First-principles data

With PBE+U, we obtain for Rb2KMnF5 [P4/mbm] an average volume per atom of 20.7 Å3/atom.

Calculations on trigonal CdHg$_{2}$Se$_{3}$ [P3m1, no. 156] with Stillinger-Weber (force field) yield an average volume per atom of 28.0 Å3/atom.

With DFT (PBE), we obtain for InB4AlSb6 [Cm] an average volume per atom of 22.9 Å3/atom.

With AM05, we obtain for δ-tungsten monocarbide an average volume per atom of 10.3 Å3/atom. Measurements on it find a volume of 10.38 Å³/atom (300 K, diffraction).

With MACE-MPA-0 (machine-learned potential), we obtain for marcasite-type ruthenium diarsenide [Pnnm, no. 58] an average volume per atom of 17.1 Å3/atom. Experimentally, RuAs2 (Pnnm) has a volume of 16.61 Å³/atom (diffraction).

With Stillinger-Weber (force field), we obtain for Cd2Zn8S8TeSe [Pm] (-1.5% uniaxial strain along [100]) an average volume per atom of 21.8 Å3/atom.

With DFT (PBE), we obtain for Pr3GaC [Pm-3m] an average volume per atom of 24.4 Å3/atom.

With DFT (PBEsol), we obtain for orthorhombic CuInSSe [Pmm2, no. 25] (under uniaxial strain of -2.25% in the [100] direction) an average volume per atom of 22.2 Å3/atom.

Calculations on Ti3PtSi4 [Pm] with MACE-MPA-0 (machine-learned potential) yield an average volume per atom of 14.6 Å3/atom.

Calculations on trigonal Mo$_{2}$S$_{3}$Te [P3m1, no. 156] (under uniaxial strain of +0.75% in the [0001] direction) with PBE+D3(BJ) yield an average volume per atom of 18.9 Å3/atom.

Calculations on trigonal TiMo$_{3}$CN$_{3}$ [P3m1, no. 156] (+0.8% (0001) biaxial strain) with PET-OMAD-S (machine-learned potential) yield an average volume per atom of 9.9 Å3/atom.

Calculations on orthorhombic Fe$_{3}$Pd [Cmmm, no. 65] (at a pressure of 3 GPa) with DFT (PBE) yield an average volume per atom of 12.7 Å3/atom. In experiments on Fe3Pd (Pm-3m) at ambient pressure, the volume is 13.91 Å³/atom (diffraction).

Calculations on tetragonal indium metal (In) [I4/mmm, no. 139] with WC yield an average volume per atom of 26.3 Å3/atom. As measured, In (I4/mmm) has a volume of 26.14 Å³/atom (diffraction).

Calculations on RbCo2As2 [I4/mmm] with DFT (PBEsol) yield an average volume per atom of 19.7 Å3/atom.

Calculations on CaZrCd4Sb4 [P2/m] with DFT (PBEsol) yield an average volume per atom of 26.4 Å3/atom.

With PET-OMAD-S (machine-learned potential), we obtain for Li2ZnSnS4 [I-42m] (+0.75% uniaxial strain along [100]) an average volume per atom of 20.8 Å3/atom.

Calculations on HfTiAg [I4mm] (+0.5% biaxial strain in the (100) plane) with PET-MAD-S 1.6 (machine-learned potential) yield an average volume per atom of 18.9 Å3/atom.

With MACE-MPA-0 (machine-learned potential), we obtain for GeSi13 [R3m] (-1% uniaxial strain along [1-100]) an average volume per atom of 20.5 Å3/atom.

With DFT (PBEsol), we obtain for trigonal MgSiNSb [P3m1, no. 156] (under uniaxial strain of -1% in the [0001] direction) an average volume per atom of 19.4 Å3/atom.

With DFT (PBE), we obtain for Cr2CoTl [Fm-3m] an average volume per atom of 15.9 Å3/atom.

With MACE-MPA-0 (machine-learned potential), we obtain for rhombohedral InScO$_{3}$ [R32, no. 155] an average volume per atom of 12.6 Å3/atom.

Calculations on monoclinic Ta$_{3}$CN$_{2}$ [C2/m, no. 12] (under uniaxial strain of -1% in the [100] direction) with PET-OMAD-S (machine-learned potential) yield an average volume per atom of 10.6 Å3/atom.

With DFT (LDA), we obtain for hexagonal trilithium phosphide (Li$_{3}$P) [P6/mmm, no. 191] an average volume per atom of 19.1 Å3/atom. When Li3P (P63/mmc) is measured, the volume is 14.63 Å³/atom (167 K, diffraction).

With AM05, we obtain for CdZnS2 [P-4m2] an average volume per atom of 22.4 Å3/atom.